Computed values

Formula	Symmetry	Case	Theory	Remark	Result	experiment
NaMnCl3	R-3	-	optB86b-vdW	-	total magnetic moment per atom 1.00 μB/atom	-
SrMoF6	C2/m, no. 12	(100) biaxial strain, ε = +1.5%	OFR2	-	mean density of states in a window of roughly ±0.2 eV centred on EF 0.714 states/eV per atom; DOS spin polarization near EF 100 %; largest on-site spin moment 1.690 Bohr magnetons	-
TiMoCN	P-6	-	DFT (PBEsol)	-	V/N 10.6 Å³ per atom	-
LiZnGe	F-43m	-	AM05	-	lowest optical-branch frequency at the BZ center (negative for an imaginary mode) 106.4 cm^-1	-
Ca2La4Pb2ON	I4/mmm, no. 139	-	PET-OMat-S (machine-learned potential)	-	lowest optical-branch frequency at the BZ center (negative for an imaginary mode) 48.67 cm^-1	-
tetragonal BaWO4	-	-	HSE06 hybrid DFT	-	theoretical energy gap 6.34 eV	-
TaNiSi	F-43m, no. 216	(001) biaxial strain, ε = +1%	DFT (PBEsol)	-	electron-phonon resistivity at 300 K 61.5 micro-ohm cm	-
K2ZrBr5I	I4mm, no. 107	-	evGW@r2SCAN	-	theoretical minimum direct energy gap 5.675 eV	-
Ca3MgO4	Pmmm	-	DFT-LDA	-	theoretical minimum direct energy gap 3.830 eV	-
Ta2Ti2CN	P-3m1	-	PET-MAD-S 1.6 (machine-learned potential)	without LO-TO splitting	highest-frequency Γ mode without LO–TO splitting 629 cm^-1	-
Ba2BeN2	I4/mmm	+1.5% uniaxial strain along [100]	r2SCAN meta-GGA	-	unit cell dimension c 12.10 Å; density 5.019 g/cm³; average nearest-neighbor distance 1.999 Å; distance from nitrogen to the closest atom in its first coordination shell 1.544 Å; longest N bond length in the first coordination shell 1.544 Å; average transverse strain -0.315 %	-
ZrMn2O6	P-31m, no. 162	at p = 5 GPa	HSE06 hybrid DFT	not the ground state	V/N 10.1 Å³ per atom	-
YHf2TaO8	I-4m2, no. 119	-	r2SCAN meta-GGA	doubtful: two programs disagree under PBEsol	reciprocal of the direction-averaged inverse hole effective mass 2.441 mₑ	-
Mg3HgO4	P-6m2, no. 187	-	RPA@r2SCAN	-	formation energy -2.17 eV atom⁻¹	-
BeCd3Te4	P-43m, no. 215	-	DFT (PBEsol)	doubtful	direction-averaged optical dielectric constant 8.569; static refractive index n(0) averaged over directions 2.927	-
pyrite-type GeO2	-	-	r2SCAN+D3(BJ)-ATM	-	static dielectric constant κ 17.6	GeO2 (P42/mnm): static permittivity = 14.5 (single crystal, in the basal plane, infrared reflectance)